{"compound": "In2Ga2N3As", "space_group": "Cm", "method": "r²SCAN", "lattice parameter a [Å]": 13.41, "lattice constant b [Å]": 3.434, "unit-cell edge length c [Å]": 6.243}
{"compound": "cesium rubidium rhodium oxide CsRb3RhO4", "space_group": "Cm", "method": "HSE06", "strong-absorption edge at α = 10 × 10⁴ cm⁻¹ [eV]": 2.745, "reflectivity at 589 nm [%]": 12.47, "n at 589 nm": 2.092, "imaginary part of the refractive index at 589 nm": 0.000, "n at 193 nm": 2.133, "imaginary part of the refractive index at 193 nm": 0.442}
{"compound": "Sr2CuO2Cl", "space_group": "R-3m", "system": "F substituting for O, 1 in 8", "method": "SevenNet-l3i5+D3(BJ) (machine-learned potential)", "substitution energy [eV]": 0.03}
{"compound": "Ba-Fe-Cu-Ga compound Ba2Fe3CuGa10", "space_group": "Cm", "method": "r²SCAN", "total magnetic moment per atom [μB/atom]": 0.37}
{"compound": "Mn-Ru-Co-Ga compound MnRuCoGa", "space_group": "F-43m", "system": "Sn dopant on a Ga site, 1/8 substitution", "method": "r²SCAN", "remark": "doubtful", "lattice parameter a [Å]": 5.903, "mean dopant–neighbour distance over the 8 closest atoms [Å]": 2.630, "relative change in volume per atom [%]": 3.235}
{"compound": "strontium molybdenum oxide SrMoO4", "space_group": "P2_1/c", "method": "PET-OMAD-S (machine-learned potential)", "volume [Å3/atom]": 15.3, "lab value": "SrMoO4 (I41/a): volume = 14.71 Å³/atom (diffraction)"}
{"compound": "Fe4GaAl3", "space_group": "Pmmm", "system": "Os substituting for Fe (next to 8 Al), 1 in 16", "method": "PET-OMat-S (machine-learned potential)", "substitution energy [eV]": -0.07}
{"compound": "Cd3SSeTe(010) surface", "space_group": "Cc", "system": "11.3 Å thick film", "method": "r2SCAN+D4", "EA [eV]": 4.19}
{"compound": "InGa3N2As2(11-20) surface", "space_group": "P3m1", "system": "5.4 Å thick film", "method": "TM", "EA [eV]": 4.42}
{"compound": "Zr3TaW8", "space_group": "P3m1", "method": "r2SCAN+SOC", "remark": "doubtful: it includes the strain energy of another functional's geometry", "TaW2–ZrW2 mixing energy (P63/mmc endmembers as reference) [meV atom⁻¹]": -5.198}
{"compound": "MnPdNiGa", "space_group": "I-4m2", "system": "(100) surface, 3.8 Å film", "method": "r²SCAN", "vacuum work function [eV]": 4.26}
{"compound": "Cd5SeTe4", "space_group": "I-4m2", "system": "neutral Cd interstitial, 30-atom cell, from the pure elements", "method": "LDA", "defect formation energy [eV]": 1.78}